DFT results

[AMSET without the carriers' screening of phonons (r2SCAN's bands fitted to HSE06's, with spin-orbit coupling)] AgInTe2 (I-42d): mobility of holes at 300 K by AMSET = 115 cm²/(V s), peak power factor with holes at 300 K by AMSET = 10.1 μW/(cm K²), Seebeck coefficient with 10¹⁹ holes per cm³ at 300 K by AMSET = 253 μV/K, peak figure of merit with holes at 300 K for an assumed lattice = 0.24, mobility of holes at 300 K by AMSET along the second-best axis = 103 cm²/(V s), rate at which polar phonons scatter holes in the pure crystal at 300 K = 31.7 per ps; vs experiment: hole mobility 5.83 cm²/(V s) (polycrystal, 96% dense, 5.2e+16 carriers per cm³, 295 K, Hall mobility, Hall effect)
[AMSET without the carriers' screening of phonons (r2SCAN's bands fitted to HSE06's, with spin-orbit coupling)] chalcopyrite copper gallium ditelluride (I-42d, no. 122): mobility of holes at 300 K by AMSET = 295 cm²/(V s), peak power factor with holes at 300 K by AMSET = 16.2 μW/(cm K²), Seebeck coefficient with 10¹⁹ holes per cm³ at 300 K by AMSET = 245 μV/K, peak figure of merit with holes at 300 K for an assumed lattice = 0.37, mobility of holes at 300 K by AMSET along the second-best axis = 291 cm²/(V s), rate at which polar phonons scatter holes in the pure crystal at 300 K = 13.9 per ps; vs experiment: hole mobility 50 cm²/(V s) (1e+18 carriers per cm³, 298 K, p-type)
[AMSET without the carriers' screening of phonons (r2SCAN's bands fitted to HSE06's, with spin-orbit coupling)] InAgTeSe (Cc, no. 9), temperature: 300, bands: hse06, carriers: holes, doping: 19: mobility of holes at 300 K by AMSET = 92 cm²/(V s), mobility of holes at 300 K by AMSET along the second-best axis = 62 cm²/(V s), share of polar phonons in the pure crystal's scattering of holes at 300 K = 94 %, rate at which polar phonons scatter holes in the pure crystal at 300 K = 38.5 per ps, mobility with 10¹⁹ holes per cm³ at 300 K by AMSET = 49 cm²/(V s), conductivity with 10¹⁹ holes per cm³ at 300 K by AMSET = 78 S/cm
[AMSET without the carriers' screening of phonons (r2SCAN's bands fitted to HSE06's, with spin-orbit coupling)] Sc2GeTe4 (C2/m), temperature: 300, bands: hse06, carriers: holes, doping: 19: mobility of holes at 300 K by AMSET = 37 cm²/(V s), mobility of holes at 300 K by AMSET along the second-best axis = 35 cm²/(V s), share of polar phonons in the pure crystal's scattering of holes at 300 K = 98 %, rate at which polar phonons scatter holes in the pure crystal at 300 K = 81.9 per ps, mobility with 10¹⁹ holes per cm³ at 300 K by AMSET = 34 cm²/(V s), conductivity with 10¹⁹ holes per cm³ at 300 K by AMSET = 55 S/cm
[AMSET without the carriers' screening of phonons (r2SCAN's bands fitted to HSE06's, with spin-orbit coupling)] chalcopyrite cadmium germanium diphosphide: mobility of holes at 300 K by AMSET = 438 cm²/(V s), peak power factor with holes at 300 K by AMSET = 13.3 μW/(cm K²), Seebeck coefficient with 10¹⁹ holes per cm³ at 300 K by AMSET = 191 μV/K, peak figure of merit with holes at 300 K for an assumed lattice = 0.22, mobility of holes at 300 K by AMSET along the second-best axis = 290 cm²/(V s), rate at which polar phonons scatter holes in the pure crystal at 300 K = 11.0 per ps; vs experiment: hole mobility 25 cm²/(V s) (295 K)
[AMSET without the carriers' screening of phonons (r2SCAN's bands fitted to HSE06's, with spin-orbit coupling)] InBiTe (Pnma, no. 62), temperature: 300, bands: hse06, carriers: holes, doping: 19: mobility of holes at 300 K by AMSET = 115 cm²/(V s), mobility of holes at 300 K by AMSET along the second-best axis = 133 cm²/(V s), share of polar phonons in the pure crystal's scattering of holes at 300 K = 86 %, rate at which polar phonons scatter holes in the pure crystal at 300 K = 29.8 per ps, mobility with 10¹⁹ holes per cm³ at 300 K by AMSET = 76 cm²/(V s), conductivity with 10¹⁹ holes per cm³ at 300 K by AMSET = 121 S/cm
[AMSET without the carriers' screening of phonons (r2SCAN's bands fitted to HSE06's, with spin-orbit coupling)] Cd2HgTe3 (Cc, no. 9): mobility of holes at 300 K by AMSET = 50 cm²/(V s), peak power factor with holes at 300 K by AMSET = 7.4 μW/(cm K²), Seebeck coefficient with 10¹⁹ holes per cm³ at 300 K by AMSET = 270 μV/K, peak figure of merit with holes at 300 K for an assumed lattice = 0.18, mobility of holes at 300 K by AMSET along the second-best axis = 50 cm²/(V s), rate at which polar phonons scatter holes in the pure crystal at 300 K = 68.5 per ps
[AMSET without the carriers' screening of phonons (r2SCAN's bands fitted to HSE06's, with spin-orbit coupling)] CdCu2SiTe2Se2 (Fmm2, no. 42): mobility of holes at 300 K by AMSET = 123 cm²/(V s), peak power factor with holes at 300 K by AMSET = 7.9 μW/(cm K²), Seebeck coefficient with 10¹⁹ holes per cm³ at 300 K by AMSET = 221 μV/K, peak figure of merit with holes at 300 K for an assumed lattice = 0.16, mobility of holes at 300 K by AMSET along the second-best axis = 87 cm²/(V s), rate at which polar phonons scatter holes in the pure crystal at 300 K = 31.1 per ps